Calculated properties

| Formula | Symmetry | System | Method | Remark | Calculated Eg [eV] | measured |
|---|---|---|---|---|---|---|
| ordered Hf0.75Ti0.25O2 | P-4m2 | - | HSEsol | - | 3.78 | - |
| zinc sulfate | F-43m | at a pressure of 4.5 GPa | DFT (PBE) | - | 4.81 | - |
| Cs2MoNaF6 | Fm-3m | (111)-plane biaxial strain: -2.4% | optB86b-vdW | - | 1.87 | - |
| Hf4Nb | P-3m1 | - | SCAN | - | 0.00 | - |
| Ni4NbZrSi4 | Cmmm | - | DFT (PBEsol) | - | 0.00 | - |
| tungsten dioxide | - | 2D slab | PW91 | - | 1.38 | - |
| NbRuIrCo | Pmmm | - | LAK | - | 0.00 | - |
| body-centered tetragonal zinc oxide | - | - | DFT (PBEsol) | - | 0.67 | ZnO (P63mc): band gap 3.37 eV (powder, 10 K, photoluminescence) |
| Na2CdSnO4 | P-6m2 | - | DFT (PBEsol) | doubtful: the gap is so narrow that the bands may be crossed or inverted | 0.13 | - |
| titanium orthosilicate | Cmmm | uniaxially strained by -2.25% along [100] | r2SCAN0 | - | 3.77 | - |
| ordered GeS0.5Se0.5 | Amm2 | - | r2SCAN meta-GGA | - | 0.68 | GeS0.5Se0.5 (alloy, Pnma): band gap 1.28 eV (optical absorption) |
| TiPt2S2Se4 | - | 2D slab, +2% uniaxial strain along the shortest lattice vector, other dimensions fixed | r2SCAN meta-GGA | - | 0.94 | - |
| TiZr2Ta5Si4 | Cmm2 | -1% uniaxial strain along [010] | DFT-LDA | - | 0.00 | - |
| BeMgO2 | P3m1 | - | DFT (PBEsol) | - | 4.36 | - |
| BaSrHf2O6 | P4/mmm | - | RPBE | - | 3.75 | - |
| NbMnCo3Cu3 | P-4m2 | - | DFT (PBEsol) | - | 0.00 | - |